1. Ag2Pb3 [P-3m1]: PBE volume 27.8 Å³/atom
2. HfZrSi2O8 [Amm2]: MACE-MPA-0 (machine-learned potential) volume 11.9 Å³/atom
3. HfZr2O6 [C2]: PBE volume 25.4 Å³/atom
4. Ga5AlAs6 [Cm]: PBE volume 23.7 Å³/atom
5. Pb7SnS4Se4 [Cmmm]: PBE volume 28.4 Å³/atom
6. ordered MgS0.5Se0.5 [P-4m2]: PBE volume 24.9 Å³/atom
7. GeSiN2O [P21], +1% uniaxial strain along [010]: PET-OMAD-S (machine-learned potential) volume 13.0 Å³/atom
8. La3GeN3O2 [Fmm2]: PBEsol volume 14.4 Å³/atom
9. zinc-blende carborundum, -1% (001) biaxial strain: MACE-MPA-0+D3(BJ) (machine-learned potential) volume 10.2 Å³/atom; vs experimental value: unstrained SiC (F-43m): volume 10.35 Å³/atom (diffraction)
10. hafnium germanate [Cmmm]: LDA volume 10.7 Å³/atom; vs experimental value: HfGeO4 (I41/a): volume 10.34 Å³/atom (diffraction)
11. KLiH2O2 [Pm], -1% (100) biaxial strain: PBE volume 13.3 Å³/atom
12. CdHgZn2S4 [P3m1], +1% (0001) biaxial strain: r²SCAN volume 22.8 Å³/atom
13. Mg4SnGeSi2N8 [P1], +1% uniaxial strain along [001]: PBEsol volume 11.7 Å³/atom
14. rock-salt indium monoarsenide [Fm-3m]: LDA volume 22.3 Å³/atom; vs experimental value: InAs (F-43m): volume 27.79 Å³/atom (diffraction)
15. BiSbSe3 [R3m], +1% biaxial strain in the (0001) plane: rVV10 volume 29.5 Å³/atom
16. ordered Sn0.25Si0.25Ge0.5 [P-4m2]: rSCAN volume 24.9 Å³/atom
17. Cu [Cmcm]: PBEsol volume 11.9 Å³/atom; vs experimental value: Cu (Fm-3m): volume 11.81 Å³/atom (diffraction)
18. SnReSe4 [P3m1]: rev-vdW-DF2 volume 23.5 Å³/atom
19. In3Ga2P2As3 [R3m]: rev-vdW-DF2 volume 26.0 Å³/atom
20. CuAlCl2Br2 [Cm], +1% uniaxial strain along [010]: PBE+D3(BJ) volume 23.4 Å³/atom
21. TaNb2CN2 [Imm2]: PBEsol volume 10.7 Å³/atom
22. MoGe2 [Pnma], +2% uniaxial strain along [001]: PBE volume 16.2 Å³/atom; vs experimental value: unstrained MoGe2 (Pnma): volume 15.65 Å³/atom (diffraction)
23. Zr2Fe2AsI [R3m]: PBEsol volume 17.4 Å³/atom
24. MnFePd6 [P4/mmm]: PET-OMat-S (machine-learned potential) volume 14.9 Å³/atom
25. GeSi7C8 [R3m]: PBE volume 10.7 Å³/atom
26. scandium orthoaluminate [R3c]: r²SCAN volume 9.8 Å³/atom; vs experimental value: ScAlO3 (Pnma): volume 9.30 Å³/atom (293 K, diffraction)
27. ordered W0.5Mo0.5Se2 [P-6m2], +1% (0001) biaxial strain: PBE+D3(BJ) volume 20.1 Å³/atom
28. lutetium monotelluride [P6_3/mmc]: PW91 volume 27.6 Å³/atom; vs experimental value: LuTe (Fm-3m): volume 26.48 Å³/atom (diffraction)
29. Sr2ZrRuO6 [P4/mmm], -1% axial strain in the [001] direction: SevenNet-l3i5 (machine-learned potential) volume 13.6 Å³/atom
30. Sn3SiGe2 [Imm2], -1% (001) biaxial strain: LDA volume 26.4 Å³/atom
31. ordered In0.5Al0.5P [P3m1], +3% axial strain in the [1-100] direction: SevenNet-l3i5 (machine-learned potential) volume 23.9 Å³/atom
32. ordered Hf0.25Ti0.75Si2 [Amm2], -3% (100) biaxial strain: PBEsol volume 13.9 Å³/atom